Simulation summary

DFT-r2SCAN predicts that rhombohedral Na<sub>2</sub>TaNbO<sub>6</sub> [R3] (-1.5% biaxial strain parallel to (0001)) has a volume of 11.7 Å³/atom.
r2SCAN+rVV10 gives orthorhombic InCuS [Pma2] (remark: doubtful: it relaxed to a cell whose proportions differ from the given one's by over 8%) a volume of 22.4 Å³/atom.
DFT-PBE predicts that nickeline (NiAs) [P63/mmc] has a volume of 14.6 Å³/atom. Measurements on it find a volume of 14.07 Å³/atom (diffraction).
DFT-PBE predicts that SrAl2HfO6 [P4/mmm] (at 6 GPa) has a volume of 9.9 Å³/atom.
SevenNet-l3i5 (machine-learned potential) gives cubic Na<sub>2</sub>WO<sub>4</sub> [Fd-3m] a volume of 14.3 Å³/atom. Experimentally, it has a volume of 13.59 Å³/atom (298 K, diffraction).
MACE-MPA-0 (machine-learned potential) predicts that rutile MoO<sub>2</sub> has a volume of 12.2 Å³/atom. Experiment gives it a volume of 11.02 Å³/atom (diffraction).
vdW-DF-cx predicts that TiMo3CN3 [P3m1] (-1.6% biaxial strain in the (0001) plane) has a volume of 9.7 Å³/atom.
EAM (force field) predicts that ZrGa2-type TiAl<sub>2</sub> has a volume of 17.1 Å³/atom. Measurements on it find a volume of 16.09 Å³/atom (diffraction).
PET-OMat-S (machine-learned potential) gives NiAs-type PtSn ([11-20] axis strained uniaxially by -2%) a volume of 20.7 Å³/atom. When unstrained PtSn (P63/mmc) is measured, the volume is 19.91 Å³/atom (diffraction).
PBE+D4 predicts that cubic NaBaIn<sub>3</sub>P<sub>4</sub> [P-43m] has a volume of 29.2 Å³/atom.
GFN1-xTB (tight binding) predicts that rhombohedral In<sub>2</sub>GaAlP<sub>4</sub> [R3m] has a volume of 23.9 Å³/atom.
PBEsol+D3(BJ) predicts that trigonal GaAl<sub>5</sub>P<sub>3</sub>As<sub>3</sub> [P3m1] (+1% biaxial strain parallel to (0001)) has a volume of 21.5 Å³/atom.
DFT-PBE predicts that cubic La<sub>2</sub>C<sub>3</sub> [I-43d] ([111] axis strained uniaxially by -1%) (remark: doubtful: the cells may differ in a second way, such as a distortion that only some of them made, so their differences needn't come from the stated change) has a volume of 17.2 Å³/atom. In experiments on unstrained La2C3 (I-43d), the volume is 17.14 Å³/atom (diffraction).
DFT (LDA) predicts that rhombohedral Al<sub>2</sub>Te<sub>3</sub> [R3] has a volume of 30.3 Å³/atom.
PBE+D3(BJ) gives Bi2Sb2S3Te3 [C2/m] a volume of 28.9 Å³/atom.
PBE+U gives tetragonal MnCo<sub>3</sub>Fe<sub>8</sub>O<sub>16</sub> [P-4m2] a volume of 11.1 Å³/atom.
SevenNet-l3i5 (machine-learned potential) gives monoclinic InGa<sub>2</sub>Al<sub>3</sub>Sb<sub>6</sub> [Cm] a volume of 31.1 Å³/atom.
DFT-r2SCAN predicts that monoclinic ordered Sc<sub>0.5</sub>In<sub>0.5</sub>N [C2/m] (+4.5% biaxial strain parallel to (001)) has a volume of 12.8 Å³/atom.
PET-OMAD-S+D3(BJ) (machine-learned potential) gives rhombohedral ordered Sc<sub>0.6</sub>In<sub>0.4</sub>N [R-3m] ([0001] axis strained uniaxially by -2%) a volume of 11.3 Å³/atom.
DFT-PBEsol predicts that L12 Pt<sub>3</sub>Ga has a volume of 14.7 Å³/atom. In experiments on Pt3Ga (P4/mbm), the volume is 14.76 Å³/atom (diffraction).
DFT-PBE gives orthorhombic ordered Cu<sub>2</sub>S<sub>0.5</sub>Se<sub>0.5</sub> [Amm2] a volume of 17.8 Å³/atom.
DFT-PBE gives tetragonal Zn<sub>3</sub>SSe<sub>2</sub> [I-4m2] a volume of 22.4 Å³/atom.
DFT-PBEsol predicts that zinc-blende GaSb [F-43m] (+1% uniaxial strain along [001]) has a volume of 28.7 Å³/atom.
SevenNet-0 (machine-learned potential) gives monoclinic Hf<sub>3</sub>Nb<sub>3</sub>CrN<sub>7</sub> [Cm] (-0.75% biaxial strain parallel to (010)) a volume of 11.1 Å³/atom.
DFT-PBEsol gives trigonal ordered In<sub>0.5</sub>Ga<sub>0.5</sub>As [P3m1] (+0.75% biaxial strain parallel to (11-20)) a volume of 25.7 Å³/atom.
Stillinger-Weber (force field) predicts that CdZnS2 [P-4m2] has a volume of 22.2 Å³/atom.
GFN1-xTB (tight binding) predicts that Ge3Si5 [Cm] (at 2 GPa) has a volume of 22.3 Å³/atom.
DFT-PBEsol gives rhombohedral Cd<sub>2</sub>SnGeO<sub>6</sub> [R3] a volume of 11.4 Å³/atom.
DFT-PBE predicts that hexagonal BaCu [P6<sub>3</sub>/mmc] (+2.4% biaxial strain parallel to (11-20)) has a volume of 37.8 Å³/atom.
DFT-r2SCAN gives tetragonal ordered In<sub>0.2</sub>Ga<sub>0.8</sub>N [I-4m2] a volume of 12.2 Å³/atom.
DFT-PBE predicts that cubic Sc<sub>3</sub>SnN [Pm-3m] has a volume of 17.8 Å³/atom.
MACE-MPA-0 (machine-learned potential) predicts that orthorhombic BaSrPdO<sub>3</sub> [Imm2] has a volume of 16.9 Å³/atom.